## monoclinic Pb3Sn2CdTe6 (C2/m), external pressure of 1.5 GPa
HSE06 results
volume: 31.6 Å³/atom

## tetragonal Nb3Al2 (P4/mbm), external pressure of 5 GPa
PBEsol results
volume: 16.3 Å³/atom

## KAuC2N2 (R-3m)
r2SCAN results
remark: doubtful: two programs disagree under PBEsol
volume: 22.5 Å³/atom
lab value: KAuC2N2 (R-3): volume = 22.41 Å³/atom (diffraction)

## trigonal TaSn3SSe7 (P3m1), (0001) biaxial strain, ε = +0.5%
rVV10 results
volume: 25.8 Å³/atom